Computed values

PET-OMat-S (machine-learned potential) run on W2RhTa (space group P4/mmm) (remark: without LO-TO splitting) finished: highest-frequency Γ mode without LO–TO splitting = 222 cm-1
SevenNet-0 (machine-learned potential) run on Li3In2 (space group R-3m) finished: average volume per atom = 19.1 Å³/atom; vs lab value: volume = 19.18 Å³/atom (diffraction)
mBJ run on MgGeN2 (space group R-3m) finished: calculated energy band gap = 3.75 eV; vs lab value: MgGeN2 (Pna21): band gap = 4.28 eV (film, optical transmittance)
PET-OMAD-S (machine-learned potential) run on antifluorite Na2Se (space group Fm-3m) finished: mean κ_lat (T = 300 K) = 3.370 W m⁻¹ K⁻¹, average κL at 300 K (isotopically pure) = 3.399 W m⁻¹ K⁻¹